Calculated properties

| crystal | space group | system | method | remark | result | experiment |
|---|---|---|---|---|---|---|
| Ca₂V₃O₈ | C2/m, #12 | - | PBE+U | - | net magnetic moment 0.2 μB/atom | - |
| YLuO₃ | P3m1, #156 | +2.4% [0001] uniaxial strain | AM05 | - | volume 13 Å³/atom | - |
| KBr | F-43m, #216 | - | GW (G0W0 from PBEsol) | - | calculated band gap 7.2 eV | KBr (Fm-3m): band gap 7.4 eV |
| 2H-SiGe | - | - | SCAN | - | energy relative to the Pmc21 structure 24.21 meV/atom | - |
| LN-type ZnSnO₃ | - | +1% [11-20] uniaxial strain | rigid-ion Morse (force field) | - | energy relative to the unstrained cell 0.844 meV/atom; uniaxial stress, positive in tension 2.488 GPa | - |
| Cd₃MgS₃Se | P3m1, #156 | - | PET-OMat-S (machine-learned potential) | - | volume 26 Å³/atom | - |
| B2 TiRu | - | - | CHGNet 0.3.0 (machine-learned potential) | - | volume 15 Å³/atom | volume 14.42 Å³/atom (diffraction) |
| SnGeSi₂O₈ | C2, #5 | uniaxially strained by +1.6% along [100], zero transverse strain | PBE+D3(BJ) | - | calculated smallest direct gap 2.878 eV | - |
| Sr2ZnTeO6 | C2/m | - | SevenNet-0+D3(BJ) (machine-learned potential) | - | bulk modulus 122 GPa | - |
| NaMgHI₂ | P2/m, #10 | - | PBEsol | - | mean distance from the I site to its 2 nearest neighbours 2.962 Å | - |
| ZnSnO₂ | - | sheet | PBEsol | doubtful | ionization energy 5.2 eV | - |
| SrLaNi₃O₇ | Cm, #8 | - | r²SCAN | - | net magnetic moment 0.0 μB/atom | - |
| K4AgAuSbAs | Cm | +0.75% biaxial strain in the (001) plane | B3PW91 | - | calculated smallest direct gap 2.162 eV | - |
| BaPbPBr | Pmm2 | - | r²SCAN | doubtful | hole mass (harmonic mean over directions) 1.109 m_e | - |
| zinc-blende CdSe | F-43m | +2% biaxial strain in the (001) plane | r2SCAN+rVV10 | - | mean electron effective mass 0.09 m_e | CdSe (F-43m): electron mass 0.119 m_e (film, doped, 10.5 nm, 4.2 K, cyclotron resonance) |
| LuNbSi₂ | Pmc2₁, #26 | - | PBEsol | doubtful: it includes the strain energy of another functional's geometry | formation energy -0.7 eV/atom | - |
| MnFe₄Pd₅ | P2/m, #10 | at the lattice parameters of MnFe₄Ni₅ | r2SCAN+rVV10 | - | density of states within about 0.2 eV of the Fermi level 0.491 states/eV per atom; spin polarisation near the Fermi level -40.34 %; largest spin moment on one atom 3.289 μB | - |
| Al₇P₂As₅ | R3m, #160 | - | PET-OMat-S (machine-learned potential) | - | elastic constant C44 36.45 GPa; Poisson's ratio (Hill average) 0.257; Vickers hardness (empirical estimate) 6.247 GPa; longitudinal speed of sound in a polycrystal 6.224 km/s; transverse speed of sound in a polycrystal 3.562 km/s; elastic Debye temperature 415.8 K | - |
| InGa₂Al₃P₆ | P31m, #157 | - | PBE | - | density 3.326 g/cm³; mean distance to the nearest neighbour 2.397 Å; lattice constant a 6.817 Å; lattice constant c 6.464 Å; mean distance from the P site to its 4 nearest neighbours 2.417 Å | - |
| WMoSe₄ | P-6m2, #187 | under biaxial strain of -1.5% in the (0001) plane | PBE+D3(BJ) | - | volume 19 Å³/atom | - |
| rock-salt LaSb | Fm-3m | -1% biaxial strain in the (001) plane | vdW-DF2 | without LO-TO splitting | highest zone-center phonon frequency 103 cm-1 | - |
| TiTaN₂ | P3m1, #156 | - | SevenNet-l3i5 (machine-learned potential) | - | bulk modulus 218 GPa | - |
| orthorhombic perovskite RbNbO₃ | - | uniaxially strained by +2.4% along [001], zero transverse strain | PBEsol | - | lowest optical phonon at the zone centre (negative if imaginary) 88.51 cm⁻¹; mean electronic relative permittivity 5.133; long-wavelength refractive index (mean over directions) 2.266 | - |
| Fe₂Co₃Ni₃ | P-4m2, #115 | - | LDA | doubtful | density of states within about 0.2 eV of the Fermi level 0.857 states/eV per atom | - |
| V₂STe₂ | P-6m2, #187 | ferromagnetic (11-20) planes stacked antiferromagnetically | HSE06 | - | largest spin moment on one atom 1.894 μB | - |
| HfZrWC | P-6m2, #187 | -2% [0001] uniaxial strain | PET-OMat-S (machine-learned potential) | - | energy relative to the unstrained cell 4.860 meV/atom; uniaxial stress, positive in tension -4.744 GPa | - |
| TiSiO₄ | F-43m, #216 | - | MACE-MPA-0+D3(BJ) (machine-learned potential) | - | volume 21 Å³/atom | - |
| CaLiBi | P4/nmm, #129 | - | PET-OMat-S (machine-learned potential) | - | shear modulus (Hill average) 23.02 GPa; Young's modulus (Hill average) 55.38 GPa; elastic constant C11 69.23 GPa; elastic constant C12 10.99 GPa; elastic constant C13 19.77 GPa; elastic constant C33 43.46 GPa | - |
| SrMgVO₄ | I4mm, #107 | - | r²SCAN | - | net magnetic moment 0.1 μB/atom | - |
| Sn₃GeO₈ | Immm, #71 | +0.75% [010] uniaxial strain | PET-MAD-S 1.6 (machine-learned potential) | - | volume 11 Å³/atom | - |
| La₅YO₉ | P3m1, #156 | under biaxial strain of +0.75% in the (11-20) plane | MACE-MPA-0 (machine-learned potential) | - | energy relative to the unstrained cell 0.681 meV/atom; mean in-plane stress, positive in tension 0.914 GPa | - |
| Sr₂TiSnO₆ | P4/mcc, #124 | - | MACE-MPA-0 (machine-learned potential) | - | volume 13 Å³/atom | - |